Simulation summary

We ran optPBE-vdW on NbOsRh2 (space group C2/m) and found that its density of states within about 0.4 eV of the Fermi energy is 0.756 states/eV per atom.

When LaPtSb (space group F-43m) is calculated with TASK, the harmonic mean of the directional hole effective masses is 0.061 m_0.

We ran PET-OMAD-S (machine-learned potential) on TiCuAl (space group Immm) and found that its bulk modulus B0 is 118 GPa.

We ran DFT (PBEsol) on Ti2MoNi (space group P4/mmm) and found that its bulk modulus B0 is 175 GPa.

We ran SOGGA on Rb2CaMgSb2 (space group P-4m2) (remark: without LO-TO splitting) and found that its maximum zone-center phonon frequency (no LO-TO splitting) is 220 cm^-1.

When ordered K0.5Na0.5F (space group R-3m) is calculated with r2SCAN meta-GGA, the lowest zone-centre optic mode frequency (negative when imaginary) is -95.66 cm^-1, the mean electronic dielectric constant ε∞ is 1.675, the zero-frequency electronic refractive index (directional average) is 1.294 and the birefringence (ne − no) is -0.013.

We ran B1WC on TiIrAs (space group F-43m) (on the lattice of TiCoAs) and found that its calculated minimum direct energy gap is 2.970 eV.

We ran r2SCAN+rVV10 on NaCaLuH6 (space group P-6) (at 2.5 GPa) and found that its cell volume per atom is 10.2 Å³ per atom.

When ZrCu2Ni2Ga (space group Imm2) (+1% biaxial strain in the (001) plane) is calculated with r2SCAN meta-GGA, the lattice parameter a is 4.799 Å, the length of lattice vector b is 4.954 Å, the length of lattice vector c is 6.711 Å, the ρ is 8.440 g/cm³, the average nearest-neighbor distance ⟨dNN⟩ is 2.516 Å and the min. Ga–1NN distance is 2.758 Å.

We ran HISS on cristobalite-type germanium(IV) oxide (space group P41212) and found that its calculated minimum direct energy gap is 6.832 eV. In experiments on GeO2 (rutile, P42/mnm), the band gap is 4.68 eV (10 K, optical absorption).

When In2Sn2BiSb (space group P-4m2) is calculated with r2SCAN meta-GGA, the density of states within about 0.4 eV of the Fermi energy is 0.459 states/eV per atom.

When PtNiCuAl3 (space group P4mm) is calculated with HSE06 hybrid DFT, the lowest zone-centre optic mode frequency (negative when imaginary) is 91.37 cm^-1.

We ran DFT (PBEsol) on Mo2IrRh (space group P4/mmm) (+2.4% biaxial strain in the (001) plane) and found that its lowest zone-centre optic mode frequency (negative when imaginary) is 119.6 cm^-1.

When SrNiCuGa (space group R3m) is calculated with r2SCAN meta-GGA, the lowest zone-centre optic mode frequency (negative when imaginary) is 67.67 cm^-1.

When C49 titanium disilicide (+2% biaxial strain in the (100) plane, other dimensions held) is calculated with DFT (PBEsol), the lowest zone-centre optic mode frequency (negative when imaginary) is 189.3 cm^-1.

When NaPSe2 (space group R-3m) is calculated with DFT (PBEsol) (remark: doubtful), the harmonic mean of the directional hole effective masses is 0.645 m_0.

We ran rSCAN on CuGaSn (space group F-43m) (on the lattice of NiGaSn) and found that its density of states within about 0.2 eV of the Fermi energy is 0.296 states/eV per atom and its average Fermi velocity is 11.90 10⁵ m/s.

When Ga2SbS4 (space group I4/m) is calculated with DFT-LDA, the density of states within about 0.2 eV of the Fermi energy is 0.552 states/eV per atom.

When SrMgSb (space group I4/mmm) (at 2 GPa) is calculated with SevenNet-0+D3(BJ) (machine-learned potential) (remark: without LO-TO splitting), the maximum zone-center phonon frequency (no LO-TO splitting) is 192 cm^-1.

When Cs2SnHgBr6 (space group R-3) is calculated with DFT (PBEsol) (remark: without LO-TO splitting), the maximum zone-center phonon frequency (no LO-TO splitting) is 131 cm^-1.

When Mg2BrI3 (space group Pm) is calculated with HSE06+D3, the calculated Eg is 4.55 eV.

We ran MS0 on TaNb2Mo5 (space group I4/mmm) and found that its E_form is -0.13 eV/atom.

When BeNa2I3Br (space group Cm) is calculated with DFT (PBEsol), the average nearest-neighbor distance at the 4-coordinate Na site is 3.084 Å.

When tetragonal plumbous oxide (+3% biaxial strain in the (110) plane) is calculated with HSE06 hybrid DFT, the calculated minimum direct energy gap is 3.055 eV. As measured, unstrained PbO (P4/nmm) has a smallest direct gap of 2.84 eV (300 K, optical absorption).

We ran r2SCAN meta-GGA on CaIn2SnO6 (space group R3) (at 6 GPa) and found that its calculated Eg is 2.62 eV.

We ran r2SCAN meta-GGA on LaCuHfS4 (space group Imma) and found that its E_form is -1.64 eV/atom.

We ran LAK on rock salt tantalum(IV) carbide (space group Fm-3m) and found that its cell volume per atom is 11.3 Å³ per atom. Measurements on it find a volume of 11.04 Å³/atom (diffraction).

When gallium(III) antimonide (space group Pa-3) is calculated with PET-MAD-S 1.6 (machine-learned potential) (remark: metallic, and in good metals electrons carry most of the heat; the lattice part leaves out scattering by electrons, so may be too high), the orientation-averaged phonon thermal conductivity at room temperature is 11.62 W/(m K) and the orientation-averaged phonon thermal conductivity at room temperature for isotopically pure material is 11.72 W/(m K). Experimentally, GaSb (F-43m) has a thermal conductivity of 40 W/(m K) (300 K).

We ran DFT (PBEsol) on scheelite-type calcium molybdenum oxide (+3% uniaxial strain along [110]) and found that its lowest zone-centre optic mode frequency (negative when imaginary) is 108.3 cm^-1.

We ran PBEsol+D3 on Bi2O2Se (space group I4/mmm) (+1.5% biaxial strain in the (110) plane) and found that its E_strained − E_unstrained is 4.230 meV/atom and its average in-plane stress (tensile positive) is 2.381 GPa.

When PbGe (space group Pmm2) is calculated with HSE06 hybrid DFT, the calculated Eg is 0.00 eV.

When Ti2Zr3WC3 (space group P3m1) (on the lattice of Ti2Ta3WC3) is calculated with HSE12s+SOC, the density of states within about 0.2 eV of the Fermi energy is 0.526 states/eV per atom.